DFT results

1. Li₂O [Pn3̄m]: revTPSS volume 12.0 Å³/atom [lab value: Li2O (Fm-3m): volume = 8.22 Å³/atom (diffraction)]
2. MgGe₂TeO₆ [Fm3̄m]: GGA-PBE volume 12.1 Å³/atom
3. TaSbO5 [P1], P1 order with 67% unlike pairs: r²SCAN volume 13.7 Å³/atom
4. Ga4S3Te3 [Immm]: LDA volume 21.0 Å³/atom